VSiO3 in R-3 | r²SCAN+U | highest magnetic moment on any atom 2.13 μ_B | magnetization 0.00 T | energy of the lowest non-ferromagnetic order relative to the ferromagnetic state -339.7 meV per magnetic atom
LaTiO3 in Imma | r²SCAN | highest magnetic moment on any atom 0.62 μ_B | magnetization 0.19 T | absolute value of the spin polarization at EF 98 % | energy of the lowest non-ferromagnetic order relative to the ferromagnetic state 7 meV per magnetic atom [experiment: LaTiO3 (orthorhombically distorted perovskite, Pnma): ordered moment = 0.46 μB (for Ti, neutron scattering); LaTiO3 (phase not stated): saturation moment per atom = 0.0014 μB (polycrystal, 4.2 K, weak ferromagnet, approximate value)]
SrLaCuFeO5 in Pmm2 | r²SCAN+U | highest magnetic moment on any atom 3.76 μ_B | magnetization 0.00 T | energy of the lowest non-ferromagnetic order relative to the ferromagnetic state -326 meV per magnetic atom
Mn2V3O8 in P63mc | r²SCAN+U | highest magnetic moment on any atom 4.08 μ_B | magnetization 1.06 T | energy of the lowest non-ferromagnetic order relative to the ferromagnetic state 5 meV per magnetic atom
MnCuBe2 in Fm-3m | r²SCAN | highest magnetic moment on any atom 3.34 μ_B | magnetization 0.99 T | absolute value of the spin polarization at EF 18 % | energy of the lowest non-ferromagnetic order relative to the ferromagnetic state 84.2 meV per magnetic atom
V3S4 in C2/m | PBE | highest magnetic moment on any atom 1.51 μ_B | magnetization 0.00 T | absolute value of the spin polarization at EF 0.0 % | energy of the lowest non-ferromagnetic order relative to the ferromagnetic state -43 meV per magnetic atom
Sr3RuN3 in P63/m | r²SCAN | highest magnetic moment on any atom 0.69 μ_B | magnetization 0.00 T | absolute value of the spin polarization at EF 0.0 % | energy of the lowest non-ferromagnetic order relative to the ferromagnetic state -26 meV per magnetic atom
U3Rh2CuZn3 in P-62m | r²SCAN (remark: the magnetic order is undecided) | highest magnetic moment on any atom 2.17 μ_B | magnetization 0.52 T | absolute value of the spin polarization at EF 37 % | energy of the lowest non-ferromagnetic order relative to the ferromagnetic state 1.7 meV per magnetic atom
SrTi2O4 in Cmcm | r²SCAN | highest magnetic moment on any atom 0.17 μ_B | magnetization 0.00 T | energy of the lowest non-ferromagnetic order relative to the ferromagnetic state -14 meV per magnetic atom
Co2VSi in Fm-3m | r²SCAN | highest magnetic moment on any atom 1.20 μ_B | magnetization 0.78 T | absolute value of the spin polarization at EF 100 % | energy of the lowest non-ferromagnetic order relative to the ferromagnetic state 99 meV per magnetic atom
La2YbScO6 in P21/c | r²SCAN | highest magnetic moment on any atom 0.93 μ_B | magnetization 0.08 T | energy of the lowest non-ferromagnetic order relative to the ferromagnetic state 0.0 meV per magnetic atom
NiMnO(AsO4) in C2/c | PBE+U | highest magnetic moment on any atom 3.50 μ_B | magnetization 0.00 T | energy of the lowest non-ferromagnetic order relative to the ferromagnetic state -5 meV per magnetic atom
K2V2Br5F in Pmn21 | r²SCAN | highest magnetic moment on any atom 2.12 μ_B | magnetization 0.00 T | energy of the lowest non-ferromagnetic order relative to the ferromagnetic state -112 meV per magnetic atom
Cd3MnTe4 in I-42m | r²SCAN+rVV10 | highest magnetic moment on any atom 4.38 μ_B | magnetization 0.00 T | energy of the lowest non-ferromagnetic order relative to the ferromagnetic state -8 meV per magnetic atom
VFe2 in I4/mmm | r²SCAN | highest magnetic moment on any atom 2.64 μ_B | magnetization 1.07 T | absolute value of the spin polarization at EF 6 %
Ba2ScOsO6 in Fm-3m | PBE | highest magnetic moment on any atom 1.18 μ_B | magnetization 0.00 T | absolute value of the spin polarization at EF 0.0 % | energy of the lowest non-ferromagnetic order relative to the ferromagnetic state -131 meV per magnetic atom
NaFe2F6 in C2 | r²SCAN+U (remark: the magnetic order is undecided) | highest magnetic moment on any atom 4.09 μ_B | magnetization 0.46 T | energy of the lowest non-ferromagnetic order relative to the ferromagnetic state -14 meV per magnetic atom
Li8Fe2Pd9 in P-3m1 | r²SCAN (remark: the magnetic order is undecided) | highest magnetic moment on any atom 3.06 μ_B | magnetization 0.00 T | absolute value of the spin polarization at EF 0.0 % | energy of the lowest non-ferromagnetic order relative to the ferromagnetic state -1 meV per magnetic atom
V2Te2I in P3m1 | r²SCAN+rVV10 (remark: the magnetic order is undecided) | highest magnetic moment on any atom 2.64 μ_B | magnetization 0.42 T | absolute value of the spin polarization at EF 100 % | energy of the lowest non-ferromagnetic order relative to the ferromagnetic state 2 meV per magnetic atom
AcCoO3 in Pm-3m | r²SCAN | highest magnetic moment on any atom 2.74 μ_B | magnetization 0.39 T | absolute value of the spin polarization at EF 100 % | energy of the lowest non-ferromagnetic order relative to the ferromagnetic state 21.3 meV per magnetic atom
MoBr3 in C2/m | rev-vdW-DF2 | highest magnetic moment on any atom 1.16 μ_B | magnetization 0.00 T | energy of the lowest non-ferromagnetic order relative to the ferromagnetic state -84 meV per magnetic atom
RbIr2O6 in Fd-3m | PBE | highest magnetic moment on any atom 0.17 μ_B | magnetization 0.09 T | absolute value of the spin polarization at EF 20 % | energy of the lowest non-ferromagnetic order relative to the ferromagnetic state 7.7 meV per magnetic atom
Sr2FeOsO6 in P4/mmm | r²SCAN+U | highest magnetic moment on any atom 3.87 μ_B | magnetization 0.00 T | energy of the lowest non-ferromagnetic order relative to the ferromagnetic state -219.8 meV per magnetic atom
TlFeS2 in C2/m | PBE | highest magnetic moment on any atom 2.50 μ_B | magnetization 0.00 T | energy of the lowest non-ferromagnetic order relative to the ferromagnetic state -299 meV per magnetic atom [experiment: ordered moment = 1.85 μB (powder, for Fe, neutron diffraction)]
UAu2Si in Cmcm | r²SCAN | highest magnetic moment on any atom 2.61 μ_B | magnetization 0.00 T | absolute value of the spin polarization at EF 0.0 % | energy of the lowest non-ferromagnetic order relative to the ferromagnetic state -23 meV per magnetic atom
CeTl in Cmcm | r²SCAN | highest magnetic moment on any atom 1.15 μ_B | magnetization 0.00 T | absolute value of the spin polarization at EF 0.0 % | energy of the lowest non-ferromagnetic order relative to the ferromagnetic state -4 meV per magnetic atom
Mn5F16 in P-1 | r²SCAN+U | highest magnetic moment on any atom 4.15 μ_B | magnetization 0.81 T | energy of the lowest non-ferromagnetic order relative to the ferromagnetic state 3 meV per magnetic atom
RbMn2P2 in I4/mmm | r²SCAN | highest magnetic moment on any atom 3.48 μ_B | magnetization 0.00 T | absolute value of the spin polarization at EF 0.0 % | energy of the lowest non-ferromagnetic order relative to the ferromagnetic state -278.1 meV per magnetic atom
CuVF7 in P-1 | r²SCAN+U | highest magnetic moment on any atom 0.75 μ_B | magnetization 0.00 T
MnCrSi2N4 in P21 | r²SCAN+rVV10 | highest magnetic moment on any atom 3.82 μ_B | magnetization 0.00 T | energy of the lowest non-ferromagnetic order relative to the ferromagnetic state -254 meV per magnetic atom
VPt2 in Cmcm | r²SCAN | highest magnetic moment on any atom 1.08 μ_B | magnetization 0.00 T | absolute value of the spin polarization at EF 0.0 % | energy of the lowest non-ferromagnetic order relative to the ferromagnetic state -46 meV per magnetic atom
KFeO2 in P3121 | HSE06 | highest magnetic moment on any atom 3.71 μ_B | magnetization 0.00 T | energy of the lowest non-ferromagnetic order relative to the ferromagnetic state -332 meV per magnetic atom [experiment: KFeO2 (Pbca): ordered moment = 3.91 μB (for Fe)]